Computed values

Task: estimate the SevenNet-0 (machine-learned potential) result for Zn2Ir2TiHfMg2 (P-4m2, #115).
Answer: average volume per atom 16.3 Å³ per atom

Task: estimate the DFT-PBEsol result for Ni2Fr2Br3Cl3 (R-3m, #166) (remark: doubtful).
Answer: average volume per atom 24.4 Å³ per atom

Task: estimate the DFT-PBEsol result for Pt2ZnSi2 (C2/m).
Answer: average volume per atom 15.9 Å³ per atom

Q: What does r2SCAN+D3(BJ) give for MoWS2Se2 (R3m, #160)?
A: The average volume per atom is 19.1 Å³ per atom.

Q: What does DFT-PBEsol give for 6H-SiC (P63mc, #186) (initial structure: P63mc, variant 1)?
A: The average volume per atom is 10.4 Å³ per atom.
In the lab, it shows a volume of 10.36 Å³/atom (6-layer polytype, diffraction).

Task: estimate the DFT-HSE06 result for AgAu3 (I4/mmm, #139).
Answer: average volume per atom 17.6 Å³ per atom

Task: estimate the DFT-PBEsol result for In2Ca3As4 (C2/m, #12).
Answer: average volume per atom 24.7 Å³ per atom

Task: estimate the r2SCAN+D3(BJ) result for Ag4SF2 (I4/mmm, #139).
Answer: average volume per atom 18.7 Å³ per atom

Q: What does DFT-PBEsol give for Cr2MoNbN2 (P4mm, #99) ((001) in-plane biaxial strain of -0.5%)?
A: The average volume per atom is 10.5 Å³ per atom.

Task: estimate the DFT-PBEsol result for Cs2FeBrF6 (I4/mmm) (spins alternating (101) planes) (remark: doubtful: the cells may differ in a second way, such as a distortion that only some of them made, so their differences needn't come from the stated change).
Answer: average volume per atom 19.5 Å³ per atom

Task: estimate the DFT-PBEsol result for Ti2V2C3N (R-3m).
Answer: average volume per atom 9.1 Å³ per atom

Task: estimate the DFT-r2SCAN result for AlCoMn2 (F-43m, #216).
Answer: average volume per atom 12.9 Å³ per atom

Q: What does rev-vdW-DF2 give for NbCrSe5 (P21/m)?
A: The average volume per atom is 21.4 Å³ per atom.

Q: What does DFT-r2SCAN give for GaAlAu4Y6 (Fmmm, #69)?
A: The average volume per atom is 23.1 Å³ per atom.

Q: What does DFT (LDA) give for SbOCl (P4/nmm)?
A: The average volume per atom is 16.8 Å³ per atom.
When SbOCl (P21/c) is measured, the volume is 22.66 Å³/atom (diffraction).

Q: What does DFT (LDA) give for Sn2H2Cl4 (P21/c, #14) (0.5 GPa)?
A: The average volume per atom is 21.5 Å³ per atom.

Q: What does DFT-PBEsol give for monoclinic Cu2GeS3 (Cc, #9) ((100) in-plane biaxial strain of -3%)?
A: The average volume per atom is 17.3 Å³ per atom.

Q: What does r2SCAN+D3(BJ)-ATM give for C8H8N4O2 (P21/c, #14)?
A: The average volume per atom is 8.8 Å³ per atom.
In the lab, it shows a volume of 8.95 Å³/atom (100 K, diffraction).

Task: estimate the DFT-r2SCAN result for CdZn2O3 (P3m1) (+0.75% biaxial strain in the (10-10) plane).
Answer: average volume per atom 13.3 Å³ per atom

Q: What does DFT-r2SCAN give for LuBaP2O8 (P-3m1, #164) ((0001) in-plane biaxial strain of +1%)?
A: The average volume per atom is 15.8 Å³ per atom.

Task: estimate the DFT-PBEsol result for Pt2VLi (P4/mmm, #123).
Answer: average volume per atom 13.3 Å³ per atom

Task: estimate the r2SCAN+D3(BJ) result for MoReS4 (P-3m1).
Answer: average volume per atom 17.8 Å³ per atom

Q: What does DFT-PBEsol give for MnFe2Co4Pt2 (P3m1) (-2% biaxial strain in the (0001) plane)?
A: The average volume per atom is 11.8 Å³ per atom.

Q: What does PET-OMat-S (machine-learned potential) give for Co3Ta (P63/mmc, #194)?
A: The average volume per atom is 12.0 Å³ per atom.
In the lab, Co3Ta (Pm-3m) shows a volume of 12.36 Å³/atom (diffraction).

Task: estimate the DFT-r2SCAN result for CaCu2O3 (Pmmn).
Answer: average volume per atom 12.2 Å³ per atom

Q: What does DFT-PBEsol give for MnCr2SiSe6 (R3) (-2% biaxial strain in the (0001) plane)?
A: The average volume per atom is 18.9 Å³ per atom.

Task: estimate the r2SCAN+D3(BJ) result for CBr3F3Ge (C2/m, #12).
Answer: average volume per atom 24.5 Å³ per atom

Task: estimate the DFT-PBEsol result for AgC2N3 (Cmcm, #63).
Answer: average volume per atom 14.6 Å³ per atom
Experiment gives AgC2N3 (Pnma) a volume of 14.53 Å³/atom (diffraction).

Q: What does DFT-PBEsol give for USiS (P4/nmm, #129) ((001) in-plane biaxial strain of +1.6%)?
A: The average volume per atom is 18.4 Å³ per atom.
Experimentally, unstrained USiS (P4/nmm) has a volume of 19.59 Å³/atom (diffraction).

Q: What does SevenNet-l3i5 (machine-learned potential) give for BiInBa2P (P21/m, #11) (0.5 GPa)?
A: The average volume per atom is 36.9 Å³ per atom.

Q: What does rVV10 give for NbSTe (Cm, #8) (1.5 GPa)?
A: The average volume per atom is 23.5 Å³ per atom.

Task: estimate the PET-OMat-S (machine-learned potential) result for Ta2Se3 (P21/m) (+3% biaxial strain in the (001) plane).
Answer: average volume per atom 21.3 Å³ per atom